{"compound": "Ga3B3N4P2", "space_group": "P3m1", "method": "rev-vdW-DF2", "atomic volume [Å3/atom]": 12}
{"compound": "Ti2ZrCN2", "space_group": "I4/mmm", "system": "-4.5% biaxial strain in the (110) plane, other dimensions held", "method": "SevenNet-0 (machine-learned potential)", "energy relative to the unstrained structure [meV/atom]": 109.3, "average of the two in-plane principal stresses (tension taken as positive) [GPa]": -39.31}
{"compound": "Cd3MgS2Se2", "space_group": "Cmm2", "method": "PET-OMat-S (machine-learned potential)", "atomic volume [Å3/atom]": 27}
{"compound": "CuPt-ordered InP0.5As0.5", "system": "+1% uniaxial strain along [0001]", "method": "PBE+SOC", "atomic volume [Å3/atom]": 28}
{"compound": "Cr3SnO8", "space_group": "C2/m", "method": "DFT-LDA", "minimum distance from Cr to its nearest neighbors [Å]": 1.861, "first-shell Cr bond distance (max.) [Å]": 1.931}
{"compound": "MnHgSSe", "space_group": "R3m", "method": "PET-OMat-S (machine-learned potential)", "remark": "not the ground state", "bulk modulus K [GPa]": 48}
{"compound": "LaIr3Pb2", "space_group": "P6/mmm", "method": "DFT (PBEsol)", "lowest optical phonon frequency at Γ (imaginary shown as negative) [cm-1]": -68.81}
{"compound": "NiCr2Se4", "space_group": "Fd-3m", "system": "-1.5% uniaxial strain along [001]", "method": "DFT (PBE)", "remark": "doubtful", "calculated energy gap [eV]": 0.0}
{"compound": "calcite-type cadmium carbonate", "method": "DFT (PBE)", "lattice parameter a [Å]": 5.013, "lattice parameter c [Å]": 16.63, "ρ_calc [g cm⁻³]": 4.746, "nearest-neighbor distance averaged over all atoms [Å]": 1.507, "measured": "a = 4.92, c = 16.296 Å (X-ray powder diffraction), density 4.96 g/cm³ (otavite, calcite type, specific gravity)"}
{"compound": "Pd3Nb2Se8", "space_group": "Pbam", "system": "-1% biaxial strain in the (001) plane", "method": "HSE06@PBE", "calculated energy gap [eV]": 1.0}
{"compound": "AuAg2Cu2In7", "space_group": "P2", "method": "r2SCAN meta-GGA", "formation energy [eV atom⁻¹]": 0.0}
{"compound": "Al2NP", "space_group": "R3m", "system": "+1.5% biaxial strain in the (0001) plane, other dimensions held", "method": "CHGNet 0.3.0 (machine-learned potential)", "remark": "doubtful: it relaxed to a cell whose proportions differ from the given one's by over 8%; without LO-TO splitting", "maximum zone-center phonon frequency (no LO-TO splitting) [cm-1]": 449}
{"compound": "Cd4SeTe3", "space_group": "P3m1", "method": "PET-OMAD-S (machine-learned potential)", "atomic volume [Å3/atom]": 33}
{"compound": "Pt2LaZn", "space_group": "P4/mmm", "method": "PET-OMAD-S (machine-learned potential)", "atomic volume [Å3/atom]": 19}
{"compound": "W3MoGeSi7", "space_group": "I4mm", "method": "SevenNet-0 (machine-learned potential)", "lowest optical phonon frequency at Γ (imaginary shown as negative) [cm-1]": 65.82}
{"compound": "CuNi5O8", "space_group": "R-3m", "method": "r2SCAN meta-GGA", "magnetic moment [μB per atom]": 0.1}
{"compound": "Au (gold)", "space_group": "Fm-3m", "method": "r2SCAN meta-GGA", "D(E) averaged from about 0.2 eV below to about 0.2 eV above EF [states/eV per atom]": 0.269, "⟨vF⟩ [10⁵ m/s]": 14.16}
{"compound": "wolframite-type nickel tungstate", "system": "spins alternating (001) planes", "method": "mBJ", "calculated energy gap [eV]": 3.3, "measured": "NiWO4 (wolframite, P2/c): band gap 2.97 eV"}
{"compound": "BiSeCl (bismuth selenochloride)", "space_group": "Pnma", "method": "SevenNet-0 (machine-learned potential)", "atomic volume [Å3/atom]": 36}
{"compound": "TiTaSi4", "space_group": "F222", "method": "DFT (PBE)", "atomic volume [Å3/atom]": 14}
{"compound": "In6Se7", "space_group": "P21/m", "system": "-0.8% uniaxial strain along [010]", "method": "r2SCAN meta-GGA", "energy relative to the unstrained structure [meV/atom]": 0.359, "axial stress under uniaxial loading (tensile positive) [GPa]": -0.517}
{"compound": "In2GaAlO6", "space_group": "P-6m2", "method": "r2SCAN meta-GGA", "remark": "doubtful: it includes the strain energy of another functional's geometry", "formation energy [eV atom⁻¹]": -2.2}
{"compound": "Bi2Te2Se", "system": "free-standing 2D crystal, +2.4% biaxial strain in its plane", "method": "r2SCAN+D3(BJ)", "energy relative to the unstrained structure [meV/atom]": 8.237, "average in-plane stress σ2D (+ tensile, − compressive) [N/m]": 1.822}
{"compound": "Cu2CdZnO4", "space_group": "P4/mmm", "method": "WC", "remark": "doubtful: it includes the strain energy of another functional's geometry", "formation energy [eV atom⁻¹]": -0.7}